Benchmark for CsCl-type ScPd

Formation energy. Calculations give -0.995 eV/atom with DFT-HSE06, -0.924 eV/atom with DFT (LDA), -0.912 eV/atom with vdW-DF-cx, -0.93 eV/atom with PET-MAD (a learned potential that was trained on r2SCAN), at its own relaxed structure and not DFT's, -0.891 eV/atom with rVV10, -1.001 eV/atom with SCAN, -1.032 eV/atom with HSE06+D3, -0.899 eV/atom with DFT-PBEsol, -0.91 eV/atom with revPBE+D3, -1.065 eV/atom with B3LYP, -0.872 eV/atom with MS2, -0.908 eV/atom with DFT-r2SCAN, -0.996 eV/atom with PBE0 and -0.895 eV/atom with DFT-PBE. In the lab it is -178 kJ/mol, or -0.925 eV per atom (formation enthalpy, give or take 0.023, by direct synthesis calorimetry), -179 kJ/mol, or -0.926 eV/atom (formation enthalpy) and -178.6 kJ/mol, or -0.9255 eV/atom (formation enthalpy, powder, direct synthesis calorimetry).

Band gap. Calculations give 0.00 eV with r2SCAN+rVV10, 0.00 eV with WC+SOC, 0.00 eV with WC, 0.00 eV with DFT-PBE, 0.00 eV with DFT-r2SCAN, 0.00 eV with DFT (LDA), 0.00 eV with DFT-PBEsol, 0.00 eV with OFR2, 0.00 eV with DFT-HSE06, 0.00 eV with BLYP, 0.00 eV with SCAN and 0.00 eV with PBEsol+DMFT. Measurements give 0 eV (CsCl type, a metal, no gap).

Lattice constant a. Calculations give 3.294 Å with DFT-r2SCAN, 3.229 Å with DFT (LDA), 3.326 Å with rVV10, 3.281 Å with vdW-DF3-opt2, 3.267 Å with DFT-PBEsol, 3.3 Å with PBE0, 3.329 Å with BEEF-vdW, 3.348 Å with RPBE, 3.267 Å with AM05, 3.314 Å with DFT-PBE, 3.296 Å with DFT-HSE06, 3.339 Å with revPBE, 3.286 Å with rev-vdW-DF2 and 3.346 Å with LAK. In the lab it is 3.283 Å (diffraction).

Volume. Calculations give 17.61 Å³/atom with revTPSS, 18.21 Å³/atom with DFT-PBE, 18.51 Å³/atom with B3LYP, 17.87 Å³/atom with DFT-r2SCAN, 17.46 Å³/atom with HSEsol, 17.78 Å³/atom with MS2, 17 Å³/atom with HSE06+D3, 16.81 Å³/atom with DFT (LDA), 17.82 Å³/atom with r2SCANh, 17.43 Å³/atom with DFT-PBEsol, 18.26 Å³/atom with SevenNet-l3i5 (machine-learned potential), 17.97 Å³/atom with PBE0, 17.75 Å³/atom with rev-vdW-DF2 and 17.9 Å³/atom with DFT-HSE06. Experiment gives 17.69 Å³/atom (diffraction).

Debye temperature. Calculations give 279.4 K with MACE-MPA-0 (machine-learned potential), 312.4 K with DFT-PBEsol, 304 K with DFT-r2SCAN and 290.5 K with PET-OMAD-S (machine-learned potential). In the lab it is 310 K (CsCl type, calorimetric, extrapolated to 0 K).